SmCuP2 (I4/mmm): theory against experiment

### Volume
| source | value | notes |
|---|---|---|
| PBE | 17.72 Å³/atom | calculated |
| r²SCAN | 17.59 Å³/atom | calculated |
| measured | 17.90 Å³/atom | diffraction |